Simulation summary

GFN1-xTB (tight binding) run on SiGe (P-3m1), (0001)-plane biaxial strain: +2.4% finished: calculated minimum direct band gap = 0.391 eV
mBJ run on NaAs (P2₁2₁2₁), P = 3 GPa finished: calculated minimum direct band gap = 1.326 eV
revTPSS run on Bi₂SbSe₃ (P3m1) (remark: doubtful: it includes the strain energy of another functional's geometry) finished: formation energy = -0.28 eV per atom
SevenNet-0 (machine-learned potential) run on SnZn3O4 (P3m1) finished: frequency of the lowest Γ-point optical mode (negative values denote imaginary frequencies) = 27.63 1/cm
GGA-PBE run on GaP (P63/mmc) finished: volume per atom = 17.3 Å³ per atom [observed: GaP (F-43m): volume 20.24 Å³/atom (diffraction)]
LDA run on CoMnSr₂O₆ (P4/mmm) finished: N(E) within ~0.2 eV of EF = 0.645 states/eV per atom, spin polarisation near the Fermi level = 11.12 %, highest spin moment of any atom = 2.193 Bohr magnetons
PBEsol+D3(BJ) run on 8H-zinc sulphide, (0001)-plane biaxial strain: -1% finished: calculated bandgap energy = 2.45 eV [observed: unstrained ZnS (8H, P63mc): band gap 3.83 eV]
SevenNet-l3i5 (machine-learned potential) run on AlIn₃O₆ (R3) finished: volume per atom = 12.0 Å³ per atom
GGA-PBE run on Ni₁₇Sr₅Ge₈ (Amm2) finished: net magnetization = 0.00 μB per atom
GGA-PBE run on InGa₃O₆ (R3) finished: volume per atom = 10.8 Å³ per atom
rSCAN run on SiGe₇ (P3m1) (remark: doubtful: it includes the strain energy of another functional's geometry) finished: formation energy = 0.02 eV per atom
PBE+U run on Cs2Mn2ZnO4 (C2/c) finished: volume per atom = 18.4 Å³ per atom